Simulation summary

Calculations on Hf$_3$Mo$_2$WC$_3$N$_3$ (P31m) ((0001) biaxial strain, ε = +1%) with MACE-MPA-0 (machine-learned potential) yield a cell volume per atom of 11 Å3/atom.
With PBE, we obtain for SnSiGe$_2$ (R-3m) a cell volume per atom of 26 Å3/atom.
With SevenNet-0 (machine-learned potential), we obtain for YAlTaNbO$_8$ (P2) (uniaxial strain ∥ [010]: +2%) an energy relative to the unstrained structure of 1.790 meV atom⁻¹ and a σ (uniaxial, tension positive) of 2.402 GPa.
With PBEsol0, we obtain for Ba$_3$HfO$_5$ (I4/mcm) a calculated E$_g$ (direct) of 4.867 eV.
With PBE, we obtain for clausthalite (PbSe) a cell volume per atom of 30 Å3/atom. Experiment gives it a volume of 28.67 Å³/atom (298 K, diffraction).
Calculations on Sr$_4$HgSnS$_6$ (P-3m1) with PBE yield a hole effective mass (harmonic mean over directions) of 2.021 mₑ.
Calculations on ScTiO$_3$ (R-3c) with PBEsol yield a density of 4.390 g/cm³, an average nearest-neighbor distance ⟨d$_{NN}$⟩ of 1.998 Å, a unit cell dimension a of 5.356 Å, a c of 12.86 Å and a Ti-site bond length averaged over the 6 nearest neighbours of 1.992 Å.
With PET-MAD-S 1.6 (machine-learned potential), we obtain for TaSiCSn (Pmm2) (remark: without LO-TO splitting) a highest optical phonon frequency at Γ of 827 1/cm.